Computed values

Within DFT-PBE, carbon at the nitrogen position (site 4 of 6) in InGa₃Al₂N₆ [P3m1] (x_C = 5.56%) (remark: doubtful) is found to have a total magnetization of the cell of 0.115 Bohr magnetons and a largest local spin magnetic moment μ_spin of 0.031 Bohr magnetons.
Within RPBE, YSc₃Al₂N₆ [Pmm2] (remark: doubtful: it includes the strain energy of another functional's geometry) is found to have an enthalpy of formation of -1.51 eV/atom.
Within DFT-PBEsol, the (1 1 0) face of CuSn₄ [Ccce] (film 5.6 angstroms in thickness) is found to have a surface formation energy of 0.48 J/m2.
Within SevenNet-l3i5 (machine-learned potential), SrPbZrTiO6 [Pm] (remark: doubtful: the cell and its end members may not have kept one structure) is found to have an enthalpy of mixing ΔH_mix from the Pmm2 end members Pb₂ZrTiO₆ and Sr₂ZrTiO₆ of -3.234 meV/atom.
A neutral sulfur-site vacancy (6-fold site) in Nb₃S₄ [P6₃/m] (28-atom host supercell, S-rich regime) was studied in DFT-r2SCAN, where its energy of formation equals 3.59 eV.
Within WC, Nb [Im-3m] is found to have a mean atomic volume of 17.6 Å³ per atom. Experimentally, Nb (Im-3m) has a volume of 17.98 Å³/atom (diffraction).
Within DFT-PBE, MgZrO3 [R-3] is found to have an average ε_∞ of 4.102, a long-wavelength index of refraction (isotropic average) of 2.025 and a Δn (n_e − n_o) of -0.178.
ScGaO₃ [R3c] was studied in DFT (LDA), where its mean atomic volume equals 10.4 Å³ per atom.